DFT results

## Ca$_2$PbO$_4$ (space group Pbam), start: r²SCAN
GW (G0W0 from r2SCAN) results
theoretical energy band gap: 3.12 eV
observed: band gap 2.94 eV (orthorhombic, powder)

## PdSnF6 (space group R-3)
r2SCAN+rVV10 results
shear modulus μ: 22 GPa
Young's modulus: 55 GPa

## Cd$_4$ZnS$_5$ (space group I-4)
HSE06 results
theoretical energy band gap: 2.27 eV

## NdMn$_4$Al$_8$ (space group I4/mmm)
r2SCAN results
cell volume per atom: 15.9 A^3/atom

## chalcopyrite CuInSe$_2$ (space group I-42d), interstitial Ag (Ag$_\text{i}$)
a hydrogen-like model (on r2SCAN's band mass) results
remark: a hydrogen-like estimate
donor ionization energy: 0.00 eV
trap depth of the deepest defect level, relative to the nearest band edge: 0.00 eV

## BaGeTeO$_6$ (space group P312)
r2SCAN results
shear modulus μ: 50 GPa
Young's modulus: 129 GPa

## A15 Nb3Si (space group Pm-3n), interstitial S
r2SCAN results
change in cell volume induced by one extra sulfur atom: 18.8 Å³
change in total magnetic moment of the cell on adding one S atom: 0.00 Bohr magnetons

## TlTiWO5F (space group Ima2), (110) surface
r2SCAN results
specific surface energy: 0.72 J/m^2

## MgIrF6 (space group R-3)
r2SCAN results
remark: the magnetic order is undecided
largest atom-resolved magnetic moment: 0.52 Bohr magnetons
saturation magnetization: 0.12 T
lowest energy among non-FM spin configurations, referenced to FM: 0.0 meV per magnetic atom

## Ag$_2$ZnGeTeS$_3$ (space group Cm)
r2SCAN results
cell volume per atom: 23.4 A^3/atom

## Cu$_{16}$Cd$_7$GeSi$_8$Se$_{24}$S$_8$ (space group Cm)
r2SCANh results
magnetic moment: 0.00 Bohr magnetons per atom

## Ti$_3$NbAs$_2$ (space group I4mm)
r2SCAN results
shear modulus μ: 72 GPa
Young's modulus: 186 GPa

## Sr2CoCrO6 (space group Cm)
r2SCAN+U results
mass per unit volume: 5.53 g cm⁻³
energy relative to competing phases: 99 meV/atom

## TcCd$_{11}$As$_{24}$ (space group C222)
HSE06 results
theoretical energy band gap: 0.20 eV

## osbornite (TiN)
r2SCAN results
E$_{form}$: -1.95 eV/atom
observed: formation enthalpy -337.9 kJ/mol (fcc metal lattice, 298 K)

## BaPb2Bi2 (space group R-3m), (0001) surface
r2SCAN results
remark: on (0001), next to Bi and Pb
ΔE‡_diss from H$_2$(g) (r²SCAN): 1.813 eV
TS energy for H$_2$ bond scission calculated with the r2SCAN meta-GGA: 1.81 eV

## SbAsO$_4$ (space group P2$_1$/m)
r2SCAN+rVV10 results
E$_{form}$: -1.41 eV/atom

## Cu$_5$FeO$_8$ (space group P-1)
r2SCAN+U results
mass per unit volume: 5.53 g cm⁻³
energy relative to competing phases: 106 meV/atom
D(E$_F$): 0.16 per eV per atom

## SrNi3 (space group R-3m)
r2SCAN results
remark: the magnetic order is undecided
magnetic moment: 0.27 Bohr magnetons per atom

## V$_2$C (space group Pbcn), dilute Pt impurity
r2SCAN results
solution energy of Pt relative to its pure element: 0.96 eV
dissolution energy of platinum at saturation: 2.05 eV
volume change per Pt solute atom: 1.7 Å³

## SrRh$_2$Ga$_3$ (space group Cmcm)
r2SCAN results
mass per unit volume: 7.46 g cm⁻³
energy relative to competing phases: -23 meV/atom
E$_{coh}$ per atom: 4.27 eV/atom
D(E$_F$): 0.36 per eV per atom

## LaPd$_2$Zn$_2$ (space group I4/mmm)
r2SCAN results
cell volume per atom: 19.4 A^3/atom

## Li$_2$BaBi$_2$ (space group P4/nmm)
r2SCAN results
cell volume per atom: 28.4 A^3/atom

## LaScCu4 (space group P6/mmm), (10-12) surface plane
r2SCAN results
remark: on (10−12), C next to Sc, H to Cu and Sc
ΔE‡_diss from CH$_4$(g) (r²SCAN): 0.851 eV
r2SCAN activation energy for dissociation of adsorbed CH$_4$: 1.02 eV
TS energy for CH$_4$ bond scission calculated with the r2SCAN meta-GGA: 0.85 eV

## P2Te4O13 (space group P21/c)
r2SCAN+rVV10 results
shear modulus μ: 29 GPa
Young's modulus: 74 GPa

## HfZrRe$_2$ (space group Fm-3m)
r2SCAN results
cell volume per atom: 17.6 A^3/atom

## (011) LuTiTaO$_6$ surface (space group P2$_1$/c)
r2SCAN results
specific surface energy: 1.24 J/m^2

## Y$_{16}$NiRu$_{15}$O$_{48}$ (space group P-1)
r2SCAN results
shear modulus μ: 68 GPa
Young's modulus: 184 GPa

## Zr$_5$Ga$_2$C$_3$ (space group R-3m), interstitial Cl (Cl$_\text{i}$)
r2SCAN results
change in total magnetic moment of the cell on adding one Cl atom: 0.00 Bohr magnetons

## DyNi4As2 (space group P4_2/mnm)
r2SCAN results
remark: 4f moments left out
magnetic moment: 0.00 Bohr magnetons per atom

## TiNi6Zn5 (space group P2/m), (20-1) surface, no spin
r2SCAN results
specific surface energy: 1.74 J/m^2

## Rb$_8$Na$_{16}$Sb$_7$PSe$_{32}$ (space group I-42m)
HSEsol results
E$_{form}$: -0.88 eV/atom